GGA-PBE predicts that Ga6P2NAs3 [P31m] has a density ρ of 4.887 g/cm3, a nearest-neighbor distance averaged over all atoms of 2.243 angstrom, a lattice parameter along the a axis of 6.670 angstrom, a cell parameter along the c axis of 6.342 angstrom, an average distance between P and its 4 nearest neighbours of 2.447 angstrom and an average distance between N and its 4 nearest neighbours of 2.043 angstrom.

HSE06@PBE predicts that the Pb6S5Se (10-10) surface [P-3m1, No. 164] (7.3 Å thick film) has a CBM depth below vacuum of 3.99 eV.

GGA-PBE predicts that Al_{Sn} in SnS2 [I41/amd, No. 141] (1 in every 8 substituted) has a lattice parameter along the a axis of 7.382 angstrom, a cell parameter along the c axis of 10.48 angstrom, an average distance from the dopant site to its 6 nearest neighbors of 2.464 angstrom and a change in cell volume per atom of -2.622 %.

SevenNet-l3i5 (machine-learned potential) predicts that In3Ga2P2As3 [R3m, No. 160] has a ΔH_f of -0.26 eV/atom.

GGA-PBE gives TiGeSb [P4/nmm, No. 129] a DOS near E_F (about ±0.2 eV) of 0.446 states/eV per atom.

GGA-PBEsol predicts that the Ta3CN2 (010) surface [Ama2, No. 40] (9.1 Å thick film) has a DOS near E_F (about ±0.2 eV) of 0.492 states/eV per atom.

GGA-PBE gives Ge_{Mn}× in MnFe2Ge [R-3m, No. 166] (relative to the pure elements, supercell of 32 atoms) (remark: doubtful) a formation energy of 0.40 eV.

PBEsol+D3(BJ) predicts that the wurtzite AlN (10-10) surface (13.5 Å thick film) (remark: doubtful: it includes the strain energy of another functional's geometry) has a surface formation energy of 2.95 J/m^2.

HSE06 gives a (001) film of MgO (about 8 Å thick) a computed bandgap of 4.96 eV.

GGA-PBEsol predicts that In_{Ga}× (site 1 of 2) in In2Ga2AlP5 [Cm, No. 8] (30-atom supercell) has a mean radial shift ⟨Δr⟩ of the defect's first neighbours (negative if inward) of 0.137 angstrom and a maximum host-atom displacement of 0.142 angstrom.

HSE06@PBE gives the (11-20) surface of CdMgSSe [P3m1] (4.2 Å film) a computed minimum direct band gap of 3.709 eV.

LDA gives S_{Cl} (next to 1 Mg and 2 Zn) in a sheet of Mg2ZnCl6 (1 in every 18 substituted) (remark: doubtful) a CBM depth below vacuum of 7.03 eV.

SevenNet-0 (machine-learned potential) gives cristobalite-type GeO2 [P41212, No. 92] an average volume per atom of 15.8 Å^3/atom. As measured, GeO2 (P42/mnm) has a volume of 9.21 Å³/atom (diffraction).

HSE06@PBE predicts that the zinc-blende AlAs (110) surface [F-43m, No. 216] (8.1 Å thick film) has an ionisation energy of 5.79 eV. Experimentally, AlAs (F-43m) has an ionisation energy of 6 eV.

GGA-PBE gives the (110) surface of stishovite (SiO2) [P42/mnm] (12.0 Å film) an ionisation energy of 7.98 eV. Measurements on SiO2 (amorphous) find an ionisation energy of 9.4 eV.

GGA-PBEsol predicts that FeAl6 [Cmcm, No. 63] has a lattice parameter along the a axis of 7.383 angstrom, a unit cell dimension b of 6.435 angstrom and a cell parameter along the c axis of 8.732 angstrom. In the lab, FeAl6 (Cmcm) shows a = 7.437 Å (diffraction, on the paper's own axes).

MACE-MPA-0 (machine-learned potential) predicts that InGaNAs [P3m1, No. 156] (remark: without LO-TO splitting) has an ω_max(Γ) of 430 cm-1.

LDA predicts that C_{N} in Mg4HfN4 [P-43m, No. 215] (1 in every 16 substituted) (remark: doubtful: it includes the strain energy of another functional's geometry) has an energy of substitution of 4.67 eV.

GGA-PBE gives Sb_{Si} (next to 4 Si, 1 Ta and 3 Ti) in Ti3TaSi8 [Amm2, No. 38] (4.17% Sb substitution) a lattice parameter along the a axis of 7.237 angstrom, a unit cell dimension b of 3.577 angstrom, a cell parameter along the c axis of 13.75 angstrom, an average distance from the dopant site to its 8 nearest neighbors of 2.714 angstrom and a change in cell volume per atom of 2.313 %.

PET-OMat-S+D3(BJ) (machine-learned potential) gives a neutral O vacancy in rock-salt ZnO [Fm-3m] (32-atom cell, Zn-rich) a formation energy of 1.57 eV.

SCAN predicts that the wurtzite AlSb (10-10) surface (11.3 Å thick film) has an ionisation energy of 5.04 eV. In experiments on AlSb (phase not stated), the ionisation energy is 5.22 eV (photothreshold).

PBE+D3(BJ) gives Cl_{Te} in WTiS2Te2 [P-6m2, No. 187] (25% Cl substitution) a lattice parameter along the a axis of 3.252 angstrom, a cell parameter along the c axis of 13.07 angstrom, an average distance from the dopant site to its 3 nearest neighbors of 2.459 angstrom and a change in cell volume per atom of -2.572 %.

GGA-PBE gives the rock-salt YS (001) surface [Fm-3m, No. 225] (13.8 Å thick film) a work function Φ of 2.45 eV.

HSE06@PBE predicts that the (11-20) surface of CuPt-ordered AlGaAs2 [R3m] (10.2 Å film) has an ionisation energy of 5.50 eV.

GGA-PBEsol gives the VW2 (001) surface [Fmmm, No. 69] (19.5 Å thick film) a DOS near E_F (about ±0.2 eV) of 0.638 states/eV per atom.

GGA-PBEsol predicts that an ultrathin sheet of ordered Sn0.5Ge0.5Se has an ionisation energy of 4.38 eV.

GGA-PBEsol gives BaSrZrTiO6 [F-43m, No. 216] (remark: doubtful: the cell and its end members may not have kept one structure) an E_mix (ref. Ba2ZrTiO6 and Sr2ZrTiO6, both Fm-3m) of 3.500 meV atom⁻¹.

GGA-PBE gives the Sr2CuO3 (001) surface [Immm, No. 71] (18.8 Å thick film) (remark: doubtful) a DOS near E_F (about ±0.2 eV) of 0.113 states/eV per atom.

PET-MAD-S 1.6 (machine-learned potential) gives the BaSiN2 (001) surface [Cmce, No. 64] (3.8 Å thick film) a surface formation energy of 1.28 J/m^2.

GGA-PBEsol gives the (10-10) surface of hcp Ag [P63/mmc] (12.4 Å film) a nearest-neighbor distance averaged over all atoms of 2.826 angstrom, a film thickness t from the outermost nuclear positions of 10.55 angstrom and a closest atom–atom distance of 2.798 angstrom.

GGA-PBEsol predicts that Br_{S} (site 4 of 5) in a sheet of W2MoS5Se (1 in every 15 substituted) (remark: doubtful) has a CBM depth below vacuum of 4.36 eV.

LDA gives NaAgPtH4 [I-4m2, No. 119] an average volume per atom of 10.7 Å^3/atom.